DFT results

Li2Ga (space group P-62m) / GGA-PBEsol / theoretical E_gap 0.0 eV
AlTaO4 (space group C2/m), -2.25% uniaxial strain along [010], other dimensions held / HSE06@PBE / theoretical E_gap 6.1 eV
Pd8Pb3Si (space group P-6m2), at 12 GPa / LDA / theoretical E_gap 0.0 eV
ordered Ga0.25Al0.75As (space group Amm2), +1.5% uniaxial strain parallel to [100] / HSE06@PBE / theoretical E_gap 1.8 eV [experiment: unstrained Ga0.25Al0.75As (alloy, F-43m): band gap = 2.0 eV (300 K, indirect, Schottky barrier photoresponse)]
In2Ga2As3P (space group P3m1) / vdW-DF-cx / theoretical E_gap 0.0 eV
Ga2AlSb3 (space group P6_3mc) / RPBE+D3 (remark: doubtful: the gap is so narrow that the bands may be crossed or inverted) / theoretical E_gap 0.1 eV
ordered Ge0.25Si0.75O2 (space group C2), biaxially strained by -1.2% in the (001) plane / HSE06@PBE / theoretical E_gap 6.9 eV
zinc-blende AlP (space group F-43m), -1.5% uniaxial strain along [001] / PBEsol+D3 / theoretical E_gap 1.3 eV [experiment: unstrained AlP (F-43m): band gap = 2.45 eV (300 K)]
Mo4S3Se5 (space group P3m1), +1.6% biaxial strain in the (0001) plane, other dimensions held / GFN1-xTB (tight binding) (remark: doubtful: it relaxed to a cell whose proportions differ from the given one's by over 8%) / theoretical E_gap 0.3 eV
Mo2PtAg (space group Pmm2), +2% uniaxial strain along [001] / LDA / theoretical E_gap 0.0 eV
anti-K2NiF4-type Sr4P2O / GGA-PBE / theoretical E_gap 1.2 eV
kalininite (ZnCr2S4), non-spin-polarized / PBE+U / theoretical E_gap 0.0 eV
CdC2Se2 (space group Pc) / GGA-PBEsol / theoretical E_gap 0.0 eV
Pb2SnTiO6 (space group P4/mmm) / LDA / theoretical E_gap 1.8 eV
NbW2MoSe8 (space group Imm2), at 1.5 GPa / GFN1-xTB (tight binding) / theoretical E_gap 0.0 eV
ScIn2GaO6 (space group R3) / HSE / theoretical E_gap 3.7 eV
Y3In2Al2GaN8 (space group Cm) / PBE0+D3(BJ) / theoretical E_gap 3.0 eV
CsPbBr2Cl (space group P4/mmm), biaxially strained by -1.6% in the (100) plane / PBEsol0 / theoretical E_gap 3.0 eV [experiment: unstrained CsPbBr2Cl (alloy, Pnma): band gap = 2.59 eV]
CaB2PtO6 (space group R-3), biaxially strained by +0.5% in the (10-10) plane / GGA-PBE / theoretical E_gap 2.2 eV
Zn2SSe (space group R-3m) / SCAN / theoretical E_gap 0.0 eV
Cs3Bi7Se12 (space group Cm), -1% uniaxial strain along [100] / HSE06@PBE / theoretical E_gap 1.0 eV
SnZnTe2 (space group R-3m), at 3 GPa / GGA-PBE / theoretical E_gap 0.0 eV
ordered WSe1.5Te0.5, 2D sheet, +1.5% in-plane uniaxial strain perpendicular to the shortest lattice vector / GGA-PBEsol / theoretical E_gap 1.4 eV
CuGaCr2Se6 (space group R3), +0.5% uniaxial strain parallel to [0001] / HSEsol / theoretical E_gap 0.0 eV